Calculated properties

According to GLLB-SC, AsK2PSi in Ima2, #46 (uniaxial strain ∥ [001]: -0.8%) has a theoretical lowest direct bandgap of 3.029 eV.
At the HSE06 level, InGaZnO4 in R3m (-1.5% biaxial strain in the (11-20) plane) shows a theoretical lowest direct bandgap of 3.013 eV. Experimentally, unstrained InGaZnO4 (R-3m) has a band gap of 3.27 eV (powder, optical gap).
At the HSE06 level, GeSe3 in P2_1/m, #11 (ε_biax = +0.8% in the (001) plane) shows a theoretical lowest direct bandgap of 0.552 eV.
According to PBEsol, cadmium pyrotantalate (Cd2Ta2O7) in C2/m, #12 has a theoretical lowest direct bandgap of 3.376 eV.